Calculated properties

Crystal & Symmetry & Case & experimental value & Method & Remark & Result \\
\hline
monoclinic Cu$_{2}$HgGeSe$_{3}$Te & No. 8 & uniaxially strained by +3.6% along [010], zero transverse strain & - & r2SCAN meta-GGA & - & electronic DOS in a window of about ±0.2 eV centered on the Fermi energy 0.080 states/eV per atom; ΔE vs. the undeformed cell 8.649 meV atom⁻¹; uniaxial stress (tension positive) 3.175 GPa \\
ZnTiF6 & Fm-3m & - & - & vdW-DF2 & - & ν (Hill average) 0.333; longitudinal wave velocity of the polycrystalline aggregate 6.378 km/s; transverse wave speed c$_{T}$ in a polycrystalline solid 3.193 km/s; Debye characteristic temperature from elastic data 426.5 K \\
monoclinic Eu$_{2}$Pd$_{2}$Ag & No. 15 & - & - & GGA-PBEsol & - & average of the 15 shortest interatomic distances from the Eu site 3.353 Å \\
monoclinic BaAgCrTe$_{3}$ & No. 11 & FM state & - & rSCAN & - & maximum local spin moment 3.403 μB \\
orthorhombic CClN & No. 59 & - & a = 3.977, b = 5.684, c = 5.74 Å (diffraction, on the paper's own axes) & HSE06+D3 & - & D$_{calc}$ 1.582 g/cc; ⟨d$_{NN}$⟩ 1.306 Å; a-axis lattice constant 3.982 Å; unit cell dimension b 5.711 Å; lattice parameter c 5.674 Å; mean first-shell distance at the Cl site 1.605 Å \\
tetragonal CrCu$_{4}$ & No. 87 & - & - & MACE-MPA-0 (machine-learned potential) & - & formation enthalpy 0.18 eV atom⁻¹ \\
SnSi4O9 & C2 & at 1.5 GPa & - & GW (G₀W₀@r²SCAN) & - & calculated band gap E$_{g}$ 5.43 eV \\
L10 MnGa & - & uniaxial [110] strain of +3% & - & GGA-PBEsol & not the ground state & electronic DOS in a window of about ±0.4 eV centered on the Fermi energy 1.274 states/eV per atom; maximum local spin moment 2.252 μB; ΔE vs. the undeformed cell -5.909 meV atom⁻¹; uniaxial stress (tension positive) 0.150 GPa \\
rhombohedral LiGaMn$_{2}$O$_{6}$ & No. 146 & FM state & - & WC & doubtful: it includes the strain energy of another functional's geometry & formation enthalpy -1.88 eV atom⁻¹ \\
trigonal Cd$_{2}$Zn$_{4}$S$_{5}$Te & No. 143 & -3% (0001) biaxial strain & - & GGA-PBEsol & - & reciprocal of the direction-averaged inverse hole effective mass 0.347 m0; ΔE vs. the undeformed cell 17.19 meV atom⁻¹; mean in-plane stress σ$_{∥}$ (positive = tensile) -3.983 GPa \\
trigonal ordered WReS$_{2.5}$Te$_{1.5}$ & No. 156 & (0001) biaxial strain, ε$_{∥}$ = +2%, ε$_{⊥}$ = 0 & - & WC & - & electronic DOS in a window of about ±0.4 eV centered on the Fermi energy 0.414 states/eV per atom \\
MgCoNi3O8 & R-3m & +1.5% biaxial strain in the (11-20) plane & - & HSE06 hybrid DFT & doubtful: the cells may differ in a second way, such as a distortion that only some of them made, so their differences needn't come from the stated change & electronic DOS in a window of about ±0.4 eV centered on the Fermi energy 0.381 states/eV per atom; ΔE vs. the undeformed cell 2.594 meV atom⁻¹ \\
tetragonal TiGeO$_{4}$ & No. 82 & - & - & optB86b-vdW & - & formation enthalpy -2.41 eV atom⁻¹ \\
tetragonal Hf$_{5}$Os$_{4}$Co & No. 123 & -1.5% (001) biaxial strain & - & SevenNet-l3i5 (machine-learned potential) & - & mean atomic volume 16.9 Å^3/atom \\
orthorhombic Gd$_{4}$PtHg$_{2}$Ga & No. 47 & uniaxial [010] strain of -2.25% & - & r2SCAN meta-GGA & - & electronic DOS in a window of about ±0.2 eV centered on the Fermi energy 0.732 states/eV per atom; spin polarization ratio near the Fermi energy 21.11 %; maximum local spin moment 7.215 μB; ΔE vs. the undeformed cell 1.238 meV atom⁻¹; uniaxial stress (tension positive) -0.821 GPa \\
monoclinic CuGaOS & No. 14 & - & - & HLE16 & - & conduction-band effective mass 0.31 m0 \\
BaSrZn2Sn2 & P-3m1 & -2.4% biaxial strain in the (0001) plane & - & GGA-PBEsol & - & mean atomic volume 28.2 Å^3/atom \\
rhombohedral CoNi$_{3}$Si$_{4}$ & No. 146 & - & - & MACE-MPA-0 (machine-learned potential) & - & mean atomic volume 11.0 Å^3/atom \\
post-perovskite MgGeO$_{3}$ & - & +0.5% (001) biaxial strain & unstrained MgGeO3 (C2/c): volume 10.88 Å³/atom (293 K, diffraction) & PET-OMAD-S (machine-learned potential) & - & mean atomic volume 9.2 Å^3/atom \\
trigonal K$_{2}$CaMnV$_{2}$O$_{8}$ & No. 164 & - & - & PBEsol+DMFT & - & maximum PM-phase persistent d-shell moment 4.803 μB; maximum short-time (τ = 0) d-shell moment 4.824 μB \\
rhombohedral CsScS$_{2}$ & No. 166 & - & - & AK13 & - & conduction-band effective mass 1.06 m0 \\
cubic NaAu$_{3}$HfTe$_{4}$ & No. 215 & +1.2% (001) biaxial strain & - & r2SCAN meta-GGA & - & reciprocal of the direction-averaged inverse hole effective mass 0.333 m0; ΔE vs. the undeformed cell 1.315 meV atom⁻¹; mean in-plane stress σ$_{∥}$ (positive = tensile) 0.565 GPa \\
orthorhombic ordered Mg$_{0.75}$Hg$_{0.25}$S$_{0.75}$Se$_{0.25}$ & No. 38 & - & - & GGA-PBEsol & - & formation enthalpy -1.07 eV atom⁻¹ \\
AgCuIn4 & C2/m & - & - & r²SCAN+SOC & - & electronic DOS in a window of about ±0.2 eV centered on the Fermi energy 0.355 states/eV per atom \\